DFT results

Crystal; Space group; Theory; Atomic volume [Å³/atom]; measured
ordered Hg0.25Zn0.75S; Cm; DFT (PBE); 21.8; -
rhombohedral arsenic; -; SCAN; 21.7; volume = 21.30 Å³/atom (4 K, diffraction)